{"formula": "RbPrO₂", "sg": "#166", "xc": "HSE06", "theoretical E_g [eV]": 0.00}
{"formula": "Mg₃Pb₄S₇", "sg": "#166", "xc": "HSE06", "heat of formation [eV atom⁻¹]": -0.91}
{"formula": "Sc₃Ge₄", "sg": "#63", "xc": "MACE-MPA-0 (machine-learned potential)", "average volume per atom [Å3/atom]": 19.1}
{"formula": "ZnO (zinc(II) oxide)", "sg": "#156", "case": "-2.4% [112̄0] uniaxial strain", "xc": "rigid-ion Morse (force field)", "average volume per atom [Å3/atom]": 11.6, "lab value": "unstrained ZnO (P63mc): volume 11.90 Å³/atom (293 K, diffraction)"}
{"formula": "PbSn2Te3", "sg": "P-3m1", "xc": "HSE06", "heat of formation [eV atom⁻¹]": -0.34}
{"formula": "Ni₇Si", "sg": "#187", "xc": "r²SCAN", "remark": "doubtful", "elastic stiffness coefficient c44 [GPa]": 62.80, "orbital magnetic moment μ_L of the most magnetic species [μB]": 0.037, "Poisson's ratio (Voigt–Reuss–Hill average)": 0.327, "aggregate compressional wave velocity V_P [km/s]": 6.233, "aggregate shear-wave velocity V_S [km/s]": 3.159, "elastic Debye temperature θ_D [K]": 481.5}
{"formula": "Ni₄Co₄Si₃Ge", "sg": "#6", "xc": "r²SCAN", "volumetric mass density [g/cm^3]": 8.121, "mean nearest-neighbour (NN) spacing [Å]": 2.296, "lattice parameter a [Å]": 4.961, "b [Å]": 3.669, "c-axis length [Å]": 7.049, "conventional unit cell angle β [deg]": 90.10}
{"formula": "Sc₄RhCu₂In", "sg": "#166", "case": "pressurized to 4 GPa", "xc": "r²SCAN", "average volume per atom [Å3/atom]": 17.7}
{"formula": "CSe₂ (carbon diselenide)", "sg": "#136", "xc": "HSEsol", "theoretical lowest direct bandgap [eV]": 2.931}
{"formula": "Ca2Li5Al2", "sg": "P4/mmm", "xc": "r²SCAN", "remark": "doubtful", "c-axis length [Å]": 8.246}
{"formula": "Mn₂Fe₄SiGe", "sg": "#123", "xc": "r²SCAN", "remark": "doubtful: it relaxed to a cell whose proportions differ from the given one's by over 8%", "aggregate shear-wave velocity V_S [km/s]": 2.982, "elastic Debye temperature θ_D [K]": 437.7}
{"formula": "ZrTe3", "sg": "P21/m", "xc": "rev-vdW-DF2", "mean distance d_avg of the 7 nearest atoms from the Zr site [Å]": 2.993}
{"formula": "SrPtCu₄", "sg": "#187", "xc": "r²SCAN", "average volume per atom [Å3/atom]": 16.3}
{"formula": "CTe₂ (carbon ditelluride)", "sg": "#72", "case": "starting from the Ibam structure", "xc": "r2SCAN+rVV10", "average volume per atom [Å3/atom]": 33.3}
{"formula": "GaVO₄ (gallium vanadate)", "sg": "#12", "xc": "CHGNet 0.3.0+D3(BJ) (machine-learned potential)", "average volume per atom [Å3/atom]": 11.6}
{"formula": "Ga2TeSe", "sg": "P-6m2", "case": "P-6m2 order with 0% unlike pairs", "xc": "HSE06+D3", "average volume per atom [Å3/atom]": 27.9}
{"formula": "Ag₅Cd₄", "sg": "#139", "xc": "PBEsol", "average DOS within approximately ±0.2 eV of the Fermi level [states/eV per atom]": 0.266}
{"formula": "FeNiHf₂O₆", "sg": "#146", "xc": "PBEsol", "remark": "doubtful: two programs disagree under PBEsol", "extinction coefficient κ (λ = 193 nm)": 1.013}
{"formula": "NiIr₂Se₄", "sg": "#12", "xc": "r²SCAN", "average DOS within approximately ±0.2 eV of the Fermi level [states/eV per atom]": 0.722}
{"formula": "InAl₂GaAs₂Bi₂", "sg": "#8", "xc": "r²SCAN", "theoretical E_g [eV]": 0.00}
{"formula": "Gd3SnN", "sg": "Pm-3m", "xc": "MACE-MPA-0 (machine-learned potential)", "heat of formation [eV atom⁻¹]": -1.09}
{"formula": "YCu₂Sn₂", "sg": "#129", "case": "(001) in-plane biaxial strain of -1%", "xc": "HSE06", "theoretical E_g [eV]": 0.00}
{"formula": "Cu₄Ge", "sg": "#125", "xc": "PBEsol+SOC", "remark": "doubtful: it relaxed to a cell whose proportions differ from the given one's by over 8%", "average DOS within approximately ±0.2 eV of the Fermi level [states/eV per atom]": 0.254}
{"formula": "Ar (argon)", "sg": "#194", "case": "pressurized to 8 GPa", "xc": "HSE06+D3", "lattice parameter a [Å]": 3.222, "c-axis length [Å]": 5.262, "volumetric mass density [g/cm^3]": 2.804, "mean nearest-neighbour (NN) spacing [Å]": 3.222, "mean distance d_avg of the 12 nearest atoms from the Ar site [Å]": 3.222, "lab value": "Ar (solid, Fm-3m) at ambient pressure: density 1.65 g/cm³ (solid)"}
{"formula": "Sr₃Cu₂Fe₂O₅S₂", "sg": "#139", "case": "(001) in-plane biaxial strain of +2%", "xc": "r²SCAN", "lattice parameter a [Å]": 3.991, "c-axis length [Å]": 25.96, "volumetric mass density [g/cm^3]": 5.186, "mean nearest-neighbour (NN) spacing [Å]": 2.232, "minimum distance from Cu to its nearest neighbors [Å]": 2.411, "distance from Cu to its farthest first-shell neighbor [Å]": 2.411}
{"formula": "Li₁₄Mn₂O₉", "sg": "#147", "case": "(0001) in-plane biaxial strain of +1%", "xc": "r²SCAN", "largest atomic spin magnetic moment [μB]": 3.983, "strain energy per atom [meV/atom]": 0.845, "average in-plane stress (tensile positive) [GPa]": 1.438}
{"formula": "Sc₆In₂CN", "sg": "#123", "case": "[110], [001] shear strain component = +0.75%", "xc": "PBEsol", "average DOS within approximately ±0.2 eV of the Fermi level [states/eV per atom]": 0.377, "strain energy per atom [meV/atom]": 0.271, "tangential stress [GPa]": 0.649}
{"formula": "ZrTi3Co2Ni2Ge4", "sg": "Pm", "case": "at 3 GPa", "xc": "SOGGA11", "average DOS within approximately ±0.4 eV of the Fermi level [states/eV per atom]": 0.744}
{"formula": "Ge₄RuP₄", "sg": "#1", "case": "-1.5% [100] uniaxial strain", "xc": "MACE-MPA-0+D3(BJ) (machine-learned potential)", "strain energy per atom [meV/atom]": 1.137, "applied uniaxial stress (σ > 0 for tension) [GPa]": -1.337}
{"formula": "CoPdAu₂In", "sg": "#156", "xc": "PBEsol", "average volume per atom [Å3/atom]": 17.5}
{"formula": "VMoB2", "sg": "Cc", "xc": "BLYP", "remark": "doubtful: it includes the strain energy of another functional's geometry", "energy relative to the Amm2 ordering [meV/atom]": 13.86}
{"formula": "HfTa2W8", "sg": "C2/m", "xc": "HSE06", "average DOS within approximately ±0.4 eV of the Fermi level [states/eV per atom]": 0.427}